SCAN gives Rh2In3 (P-3m1) (-1.6% uniaxial strain along [0001]) an electronic density of states near the Fermi level (within about 0.2 eV) of 0.633 states/eV per atom. r2SCAN predicts that Sm3CoSn (Pm-3m) (remark: doubtful) has an electronic density of states near the Fermi level (within about 0.2 eV) of 1.766 states/eV per atom, a spin polarisation in the vicinity of the Fermi level of 89.84 % and a highest spin magnetic moment among all atomic sites of 5.503 Bohr magnetons. AM05 gives SrAg4 (I4/mmm) an electronic density of states near the Fermi level (within about 0.2 eV) of 0.333 states/eV per atom. MS-B86bl predicts that MgMo2Au3 (P4/mmm) has an electronic density of states near the Fermi level (within about 0.2 eV) of 0.634 states/eV per atom. BEEF-vdW predicts that PdZn5 (P-62m) has an electronic density of states near the Fermi level (within about 0.2 eV) of 0.260 states/eV per atom. LAK gives CaRu2Ge2 (I4/mmm) an electronic density of states near the Fermi level (within about 0.2 eV) of 0.353 states/eV per atom. r2SCAN+SOC predicts that RuAl5 (Pmmm) has an electronic density of states near the Fermi level (within about 0.2 eV) of 0.371 states/eV per atom. r2SCAN+SOC gives TaMoN2 (Pmm2) an electronic density of states near the Fermi level (within about 0.2 eV) of 0.373 states/eV per atom and an average vF of 4.502 10⁵ m/s. PBEsol predicts that Ba2Co2RhAuB4 (C222) has an electronic density of states near the Fermi level (within about 0.2 eV) of 0.426 states/eV per atom, a Hill shear modulus of 55.79 GPa, an isotropic Young's modulus in the Voigt–Reuss–Hill (VRH) scheme of 140.7 GPa, a Poisson's ratio (Hill) of 0.261, a polycrystalline longitudinal sound velocity of 4.751 km/s and a vt (polycrystal) of 2.702 km/s. r2SCAN gives Ti2NiAg (P4mm) an electronic density of states near the Fermi level (within about 0.2 eV) of 0.583 states/eV per atom and an average vF of 3.490 10⁵ m/s. HSE12s gives Zr2Ag3Ge (Pmm2) (on the lattice of Zr2Zn3Ge) an electronic density of states near the Fermi level (within about 0.2 eV) of 0.555 states/eV per atom. r2SCAN+D3(BJ) gives W3VSi4 (Pmmm) an electronic density of states near the Fermi level (within about 0.2 eV) of 0.579 states/eV per atom. LDA predicts that TiTa2W5 (I4/mmm) has an electronic density of states near the Fermi level (within about 0.2 eV) of 0.809 states/eV per atom. AM05 predicts that chromium tetraboride (Immm) has an electronic density of states near the Fermi level (within about 0.2 eV) of 0.098 states/eV per atom. PBEsol predicts that TaTiMoS6 (P3m1) has an electronic density of states near the Fermi level (within about 0.2 eV) of 0.409 states/eV per atom. PBEsol gives ZrAgAl (P-6m2) an electronic density of states near the Fermi level (within about 0.2 eV) of 0.708 states/eV per atom, an average vF of 3.544 10⁵ m/s, a Hill shear modulus of 61.03 GPa, an isotropic Young's modulus in the Voigt–Reuss–Hill (VRH) scheme of 156.2 GPa, a c11 of 218.9 GPa and a c12 of 79.41 GPa. optB86b-vdW gives Ti3In (P4/mmm) an electronic density of states near the Fermi level (within about 0.2 eV) of 1.016 states/eV per atom and an average vF of 2.581 10⁵ m/s. MS-PBEl predicts that Pb3Si5 (R3m) has an electronic density of states near the Fermi level (within about 0.2 eV) of 0.045 states/eV per atom. r2SCAN predicts that Fe3GaAl2 (P4/mmm) (-3.6% (001) biaxial strain, out-of-plane dimension fixed) (remark: doubtful: it relaxed to a cell whose proportions differ from the given one's by over 8%) has an electronic density of states near the Fermi level (within about 0.2 eV) of 0.757 states/eV per atom, a spin polarisation in the vicinity of the Fermi level of -58.55 %, a highest spin magnetic moment among all atomic sites of 1.986 Bohr magnetons, a ΔE vs. the undeformed cell of 50.02 meV atom⁻¹ and a mean biaxial stress (tension positive) of -12.95 GPa. vdW-DF2 gives CoNi5 (Cmmm) (on the lattice of CoCu5) an electronic density of states near the Fermi level (within about 0.2 eV) of 1.750 states/eV per atom, a spin polarisation in the vicinity of the Fermi level of -80.32 % and a highest spin magnetic moment among all atomic sites of 1.815 Bohr magnetons. r2SCAN gives ZrAgPdAu (Pmmm) an electronic density of states near the Fermi level (within about 0.2 eV) of 0.651 states/eV per atom and an average vF of 4.647 10⁵ m/s. PBEsol+SOC predicts that WPt5 (R32) has an electronic density of states near the Fermi level (within about 0.2 eV) of 0.875 states/eV per atom. MS0 predicts that CaMn2P2 (P21/m) has an electronic density of states near the Fermi level (within about 0.2 eV) of 0.553 states/eV per atom, a spin polarisation in the vicinity of the Fermi level of 5.76 % and a highest spin magnetic moment among all atomic sites of 2.637 Bohr magnetons. Experimentally, CaMn2P2 (P-3m1) has an ordered moment of 4.2 μB (single crystal, for Mn, 6 K, single-crystal neutron diffraction). LDA (VWN) predicts that hcp Fe (P63/mmc) has an electronic density of states near the Fermi level (within about 0.2 eV) of 1.190 states/eV per atom and an average vF of 3.795 10⁵ m/s. PBEsol gives NiAs-type vanadium monosulfide an electronic density of states near the Fermi level (within about 0.2 eV) of 0.710 states/eV per atom and an average vF of 3.792 10⁵ m/s. PBEsol gives BaRuNiAs2 (I-4m2) an electronic density of states near the Fermi level (within about 0.2 eV) of 0.784 states/eV per atom, a Hill shear modulus of 42.11 GPa, an isotropic Young's modulus in the Voigt–Reuss–Hill (VRH) scheme of 108.1 GPa, a c11 of 145.4 GPa, a c12 of 50.38 GPa and a c13 of 64.46 GPa. LDA gives VW (Fd-3m) an electronic density of states near the Fermi level (within about 0.2 eV) of 0.824 states/eV per atom and an average vF of 5.552 10⁵ m/s. rev-vdW-DF2 gives InTi2C (R3m) an electronic density of states near the Fermi level (within about 0.2 eV) of 0.335 states/eV per atom and an average vF of 4.152 10⁵ m/s. rVV10 gives VTaCSe2 (P3m1) ((11-20) in-plane biaxial strain of -0.75%) an electronic density of states near the Fermi level (within about 0.2 eV) of 0.241 states/eV per atom, a ΔE vs. the undeformed cell of 1.022 meV atom⁻¹ and a mean biaxial stress (tension positive) of -1.313 GPa. r2SCAN+D3(BJ)-ATM gives Sc2ZrGaO (P4/mmm) an electronic density of states near the Fermi level (within about 0.2 eV) of 0.672 states/eV per atom. PBEsol predicts that Ti2S (P63/mmc) has an electronic density of states near the Fermi level (within about 0.2 eV) of 0.676 states/eV per atom. r2SCAN predicts that CuNiGaAl (P4mm) has an electronic density of states near the Fermi level (within about 0.2 eV) of 0.222 states/eV per atom, an average vF of 9.194 10⁵ m/s, a directionally averaged bare plasma frequency of 6.904 eV, an intraband plasma frequency ωp (E ∥ ab) of 7.217 eV, a bare c-axis plasma frequency ωp,c of 6.231 eV and a direction-averaged resistivity scaling figure of merit (ρ0λ) of 10.47 10⁻¹⁶ Ω m².